RPBE run on N3Sc2Y in C2/m, monoclinic, (010) face, 9.9 Å film finished: E_vac − E_CBM = 1.71 eV
LDA run on As2MgP4Zn2 in P-42m, tetragonal, neutral Va_Zn defect, 36-atom cell finished: DOS near EF (about ±0.4 eV) = 0.417 states/eV per atom
PET-OMat-S (machine-learned potential) run on C3Mo3N3Ta2W in P31m, trigonal finished: stiffness matrix element C44 = 162.1 GPa, highest Gamma-point phonon wavenumber of the calculated cell = 690.9 cm⁻¹, isotropic Poisson ratio (VRH) = 0.288, polycrystalline longitudinal sound velocity = 6.720 km s⁻¹, aggregate shear-wave velocity VS = 3.665 km s⁻¹, Debye temperature ΘD from the average sound velocity = 557.3 K
PBEsol run on GeHf3Rh3Si2 in P3, trigonal finished: DOS near EF (about ±0.4 eV) = 0.570 states/eV per atom
HSE06@PBE run on MoS2Se2W in Cm, monoclinic finished: theoretical Eg^dir = 1.867 eV [expt.: MoS2Se2W (alloy, P63/mmc): optical gap 1.74 eV (nanostructure, UV-Vis absorbance)]
PBEsol run on rock-salt OZn in Fm-3m, cubic finished: density = 6.922 g cm⁻³, average nearest-neighbor distance ⟨dNN⟩ = 2.137 angstrom, average distance d_avg from Zn to the 6 nearest atoms = 2.137 angstrom [expt.: density 6.91 g/cm³ (rock salt)]
r²SCAN run on T2-Al2C2Mg, (10-11) face, 10.5 Å film finished: average nearest-neighbor distance ⟨dNN⟩ = 2.072 angstrom, z_max − z_min of the slab's atomic positions = 9.105 angstrom, separation of the closest pair of atoms = 1.959 angstrom
PBEsol run on Ge3Si in Cm, Sb substituting for Ge (site 2 of 6), 1 in 24 finished: theoretical electronic gap between occupied and empty levels = 0.000 eV
PBEsol run on W4SeS7, neutral S vacancy (site 3 of 3) in a sheet, 36-atom cell (remark: doubtful) finished: E_vac − E_CBM = 4.41 eV
PBE run on hexagonal GePd2, (10-10) face, 11.6 Å film finished: DOS near EF (about ±0.2 eV) = 0.289 states/eV per atom
PBEsol run on Mn2SeTe in R3m, rhombohedral, (11-20) face, 8.5 Å film (remark: not the ground state) finished: work function φ = 4.82 eV
r²SCAN run on GaSe, As_Se defect in a sheet, 1 in 18 finished: lattice parameter a = 3.786 angstrom, thickness between the outermost atoms = 4.758 angstrom, mean dopant-site bond length (CN = 3) = 2.404 angstrom, areal strain based on area per atom = 0.872 %